DFT results

When HgBr2 (Cmc21) is measured, the band gap is 3.6 eV (diffuse reflectance). We ran r2SCAN on tetragonal mercury(II) bromide (P4_2/nmc) and found that its smallest direct gap of the r2SCAN band structure underlying the model is 1.72 eV.
We ran r2SCAN on rhombohedral Ag3 Sb1 Se3 (R3c) and found that its smallest direct gap of the r2SCAN band structure underlying the model is 1.29 eV.
When antiperovskite rubidium auride oxide is calculated with r2SCAN, the smallest direct gap of the r2SCAN band structure underlying the model is 0.41 eV.
When cubic Cl3 Mg3 Sb1 (Pm-3m) is calculated with r2SCAN, the smallest direct gap of the r2SCAN band structure underlying the model is 2.36 eV.
When trigonal K1 P1 Sn1 (P3m1) is calculated with r2SCAN, the smallest direct gap of the r2SCAN band structure underlying the model is 1.30 eV.
We ran r2SCAN on CsGaSe2-mC16 (C2/c) and found that its smallest direct gap of the r2SCAN band structure underlying the model is 3.12 eV.
When tetragonal Mg1 Na2 Sn1 Te4 (I-4) is calculated with r2SCAN, the smallest direct gap of the r2SCAN band structure underlying the model is 1.82 eV.
When trigonal antimony telluride iodide (P3m1) is calculated with r2SCAN, the smallest direct gap of the r2SCAN band structure underlying the model is 1.05 eV.
When orthorhombic Ag2 As3 Li7 (Imm2) is calculated with r2SCAN, the smallest direct gap of the r2SCAN band structure underlying the model is 0.90 eV.
We ran r2SCAN on monoclinic Cs1 Cu3 Te2 (C2/m) and found that its smallest direct gap of the r2SCAN band structure underlying the model is 0.69 eV.
We ran r2SCAN on KNaLiP (P-3m1) and found that its smallest direct gap of the r2SCAN band structure underlying the model is 1.06 eV.
When BiBr2Cl (Cmcm) is calculated with r2SCAN, the smallest direct gap of the r2SCAN band structure underlying the model is 2.72 eV.
We ran r2SCAN on trigonal CHAsO (P3m1) and found that its smallest direct gap of the r2SCAN band structure underlying the model is 2.56 eV.
When monoclinic Cu3 Na1 Te2 (C2/m) is calculated with r2SCAN, the smallest direct gap of the r2SCAN band structure underlying the model is 0.42 eV.
We ran r2SCAN on orthorhombic radium selenide (Cmcm) and found that its smallest direct gap of the r2SCAN band structure underlying the model is 2.50 eV.
When BaTa2S4 (P2221) is calculated with r2SCAN, the smallest direct gap of the r2SCAN band structure underlying the model is 0.67 eV.
We ran r2SCAN on orthorhombic Be2 Hg1 S3 (Cmc2_1) and found that its smallest direct gap of the r2SCAN band structure underlying the model is 2.78 eV.
When hexagonal As1 Cu1 F2 Ra2 (P6_3/mmc) is calculated with r2SCAN, the smallest direct gap of the r2SCAN band structure underlying the model is 0.69 eV.
When rhombohedral As6 Mg7 Sr2 (R-3) is calculated with r2SCAN, the smallest direct gap of the r2SCAN band structure underlying the model is 1.90 eV.
We ran r2SCAN on Cs2CuHCl6 (I4/mmm) and found that its smallest direct gap of the r2SCAN band structure underlying the model is 1.02 eV.
We ran r2SCAN on orthorhombic As1 Ga2 H3 P2 Se1 Zn1 (Cmc2_1) and found that its smallest direct gap of the r2SCAN band structure underlying the model is 1.93 eV.
We ran r2SCAN on monoclinic Ag1 Br5 Pb2 (C2/c) and found that its smallest direct gap of the r2SCAN band structure underlying the model is 2.36 eV.
We ran r2SCAN on rhombohedral Ba4 Br1 F1 N2 (R-3m) and found that its smallest direct gap of the r2SCAN band structure underlying the model is 1.20 eV.
When RbSnP (P63mc) is calculated with r2SCAN, the smallest direct gap of the r2SCAN band structure underlying the model is 1.08 eV.
Experiment gives LiZnN (F-43m) a band gap of 1.91 eV (at an unstated temperature). We ran r2SCAN on Nowotny–Juza lithium zinc nitride and found that its smallest direct gap of the r2SCAN band structure underlying the model is 1.04 eV.
We ran r2SCAN on MoAsTe (R-3m) and found that its smallest direct gap of the r2SCAN band structure underlying the model is 0.90 eV.
Measurements on CuI (sphalerite, F-43m) find a band gap of 3.06 eV (298 K). When orthorhombic cuprous iodide (Cmcm) is calculated with r2SCAN, the smallest direct gap of the r2SCAN band structure underlying the model is 2.13 eV.
When monoclinic Hg1 O4 Zn3 (P2_1) is calculated with r2SCAN, the smallest direct gap of the r2SCAN band structure underlying the model is 0.95 eV.
We ran r2SCAN on trigonal Cs1 Cu3 O2 (P-3m1) and found that its smallest direct gap of the r2SCAN band structure underlying the model is 1.79 eV.
When orthorhombic Au2 O6 Sr3 (Pmmm) is calculated with r2SCAN, the smallest direct gap of the r2SCAN band structure underlying the model is 2.19 eV.
As measured, BaS (NaCl structure, Fm-3m) has a smallest direct gap of 3.94 eV (2 K, at X). When orthorhombic barium sulphide (Cmcm) is calculated with r2SCAN, the smallest direct gap of the r2SCAN band structure underlying the model is 2.43 eV.
When orthorhombic Cu2 Ge1 Mg1 Se4 (Pmn2_1) is calculated with r2SCAN, the smallest direct gap of the r2SCAN band structure underlying the model is 0.62 eV.